Co6 Ta1 Ti1 in P4/mmm, #123, [100] axis strained uniaxially by +1.5%; DFT-PBEsol; lattice constant c: 7.078 Å; density: 10.62 g/cm³; mean distance to the nearest neighbour: 2.496 Å; shortest distance from Ta to its first shell of neighbours: 2.529 Å; longest distance from Ta to its first shell of neighbours: 2.553 Å; mean transverse strain: -0.506 %
MnFe2Pd2Ni7 in Pmm2; DFT-PBE; density of states within about 0.4 eV of the Fermi level: 0.831 states/eV per atom; spin polarisation near the Fermi level: -44.49 %; largest spin moment on one atom: 3.491 μB
Sn1 Ti6 Zn1 in P$\bar{6}$m2, #187; PET-OMAD-S (machine-learned potential) (remark: without LO-TO splitting); highest zone-center phonon: 273 cm-1
hcp Ti; DFT (r2SCAN); volume: 17 Å³/atom [experimental value: volume = 17.66 Å³/atom (diffraction)]
Nb1 O6 Sr2 Ti1 in Fm$\bar{3}$m, #225; RPBE; density of states within about 0.2 eV of the Fermi level: 0.208 states/eV per atom
NdAuAl4Ge2 in R-3m, +2% biaxial strain in the (10-10) plane, other dimensions held; PET-OMat-S (machine-learned potential); energy relative to the unstrained cell: 8.624 meV/atom; mean in-plane stress, positive in tension: 3.211 GPa
Cr1 N5 Nb1 W3 in P3m1, #156; DFT-PBEsol; magnetic moment: 0.1 μB/atom
Mo3 S8 W1 in Imm2, #44, (010) in-plane biaxial strain of -2%; vdW-DF-C09; calculated smallest direct gap: 1.389 eV
CdCl2-type CoCl$_2$, [11$\bar{2}$0] axis strained uniaxially by -0.8%; PBE+rVV10L; largest spin moment on one atom: 2.521 μB [experimental value: unstrained CoCl2 (rhombohedral, R-3m): ordered moment = 3.1 μB (for Co, neutron diffraction)]
Co1 Ge2 Ni3 Si2 in Pm, #6; PBE+rVV10L; density of states within about 0.2 eV of the Fermi level: 0.280 states/eV per atom
SnGeN2 in Ima2, -1.5% biaxial strain in the (010) plane; DFT (r2SCAN); calculated band gap: 0.9 eV
Ba1 Cl2 O2 Zr1 in P4mm, #99, under 4 GPa; DFT-PBEsol; volume: 17 Å³/atom
Mo4GaSe8 in F-43m; DFT (r2SCAN); magnetic moment: 0.1 μB/atom
CsSrCl3 in Cmcm, +1.5% biaxial strain in the (100) plane; DFT-PBEsol; electron effective mass: 0.40 m_e
Ca2 Cl1 F3 in R3m, #160; revTPSS; calculated smallest direct gap: 6.245 eV
O4 Ti1 W1 in P2$_1$/c, #14; DFT-PBEsol; density of states within about 0.4 eV of the Fermi level: 0.548 states/eV per atom
NbMnB in Fmmm; DFT-PBE; density of states within about 0.2 eV of the Fermi level: 0.757 states/eV per atom; spin polarisation near the Fermi level: 12.98 %; largest spin moment on one atom: 1.043 μB
Hf1 Si1 Te1 in P4/nmm, #129, [110] axis strained uniaxially by +3%; PBE+D3(BJ); energy relative to the unstrained cell: 8.966 meV/atom; uniaxial stress, positive in tension: 4.146 GPa
S3 Se5 W4 in P3m1, #156; HSE06@PBE; calculated band gap: 1.2 eV
Sn3N4 in Fd-3m, at 20 GPa; DFT-PBEsol; volume: 12 Å³/atom
SnPtSe4 in P-3m1; DFT (LDA); density of states within about 0.2 eV of the Fermi level: 0.193 states/eV per atom
SnSiO4 in Pmn21, +1.5% biaxial strain in the (100) plane, other dimensions held; DFT-PBEsol; mean distance to the nearest neighbour: 1.879 Å; shortest distance from Sn to its first shell of neighbours: 2.012 Å; longest distance from Sn to its first shell of neighbours: 2.128 Å
Ge2HfSnO6 in I4/m; DFT-PBEsol; formation energy: -1.8 eV/atom
Mg3 S1 Te2 in I$\bar{4}$m2, #119; MACE-MPA-0 (machine-learned potential); lowest optical phonon at the zone centre (negative if imaginary): 48.71 cm⁻¹
Si5 Sn7 in C2, #5; PET-MAD-S 1.6 (machine-learned potential); volume: 28 Å³/atom
MnTe in P63/mmc, -1% uniaxial strain along [11-20]; DFT (LDA) (remark: not the ground state); magnetic moment: 1.7 μB/atom
ScAlN2 in Cm; DFT-PBEsol; formation energy: -1.6 eV/atom
CdZnHf4O10 in Amm2; DFT (r2SCAN); electron effective mass: 0.50 m_e
GeV4C4Sn in Imm2; DFT-PBE; magnetic moment: 0.2 μB/atom
CaZn2P2 in P-3m1, -1.5% biaxial strain in the (11-20) plane; DFT-PBEsol; volume: 18 Å³/atom [experimental value: unstrained CaZn2P2 (P-3m1): volume = 19.31 Å³/atom (diffraction)]
Bi1 Ga2 N3 in Imm2, #44; DFT-PBE (remark: doubtful: so small a gap may close between the k-points); calculated band gap: 0.1 eV
Ir2 Mn2 Ni2 O9 in P$\bar{3}$c1, #165; PBE+U; volume: 11 Å³/atom